Task: estimate the DFT (r2SCAN) result for triclinic Na3LiO2 [P-1].
Answer: formation energy per atom -1.47 eV/atom

Q: What does r²SCAN+rVV10 give for monoclinic CsBiTeS [P21/c]?
A: The net spin moment is 0.00 μB/atom.

Q: What does DFT (r2SCAN) give for the (331) surface of WCo2Zn [Fm-3m]?
A: The work function Φ is 4.65 eV.

Task: estimate the DFT (r2SCAN) result for the (11-26) rhombohedral LaMg2Ni9 surface [R-3m].
Answer: work function Φ 3.82 eV

Task: estimate the DFT (r2SCAN) result for the (110) surface of Ca3Dy2Ge3O12 [Ia-3d].
Answer: surface energy 1.67 J m⁻²

Q: What does hybrid DFT (HSE06) give for tetragonal Al2SiO2N2 [P4122]?
A: The calculated minimum direct band gap is 5.42 eV.
In experiments on Al2SiO2N2 (beta-sialon, P63/m), the band gap is 5.0 eV (ceramic).

Q: What does DFT (r2SCAN) give for Hf3GeO8 [I-42m]?
A: The incompressibility is 229 GPa.

Q: What does DFT (r2SCAN) give for triclinic Sc2HfO5 [P-1]?
A: The lowest zone-center optical phonon frequency is 99 cm-1 and the frequency of the highest optical mode at the Γ point (LO–TO splitting included) is 753 cm-1.

Task: estimate the r²SCAN+U result for monoclinic NiHf(BO3)2 [C2/c].
Answer: V/N 8.9 Å3/atom

Q: What does DFT (r2SCAN) give for monoclinic Al4Ge3O12 [C2/c]?
A: The net spin moment is 0.00 μB/atom.

Task: estimate the r²SCAN+rVV10 result for the (20-1) monoclinic Tl2WO4 surface [C2/m].
Answer: ionization potential (IP) 5.72 eV

Task: estimate the DFT (PBEsol) result for orthorhombic La3AuN [Cmcm].
Answer: formation energy per atom -0.89 eV/atom

Q: What does DFT (r2SCAN) give for tetragonal ThNi2P2 [P4/nmm]?
A: The V/N is 15.1 Å3/atom.

Q: What does DFT (PBEsol) give for hexagonal PtAg [P-6m2]?
A: The incompressibility is 198 GPa.

Task: estimate the hybrid DFT (HSE06) result for monoclinic Pb7TcS24 [Cm].
Answer: calculated band-gap energy 0.35 eV

Task: estimate the DFT (r2SCAN) result for hexagonal Li3La3Ni2Ge [P-62m].
Answer: G-modulus 15 GPa and Young modulus 42 GPa

Task: estimate the DFT (r2SCAN) result for tetragonal Fe4Pt3Ga [I4/mmm].
Answer: maximum magnetic moment on an individual atom 3.14 Bohr magnetons, spontaneous magnetization 1.36 T, magnitude of the spin polarization at the Fermi level 61 % and min(E_non-FM) − EFM 67 meV per magnetic atom

Task: estimate the DFT (r2SCAN) result for trigonal Au2Ti8N9 [P-3m1].
Answer: net spin moment 0.00 μB/atom

Q: What does DFT (r2SCAN) give for cubic ScCo2Sb [Fm-3m]?
A: The net spin moment is 0.50 μB/atom.

Q: What does DFT (r2SCAN) give for tetragonal MnCoNiGe [P42/mmc]?
A: The V/N is 11.9 Å3/atom.

Q: What does DD-r²SCANH give for trigonal CaAl2SiN4 [P3121]?
A: The calculated band-gap energy is 5.26 eV.

Task: estimate the r²SCAN+U result for tetragonal YCuO2 [I4/mmm].
Answer: V/N 15.9 Å3/atom

Q: What does DFT (r2SCAN) give for cubic Ca2Pd6B [Fm-3m]?
A: The theoretical density is 8.46 g cm⁻³, the energy of cohesion is 4.58 eV/atom and the N(EF) is 0.21 per eV per atom.

Q: What does a hydrogen-like model (on r²SCAN+rVV10's band mass) give for hafnium at the gallium position in monoclinic Ga7As3O18 [P21/c] (remark: a hydrogen-like estimate)?
A: The deepest defect level from the nearest band edge (HSE06) is 0.02 eV and the HSE06 depth of the Hf donor level below the CBM is 0.02 eV.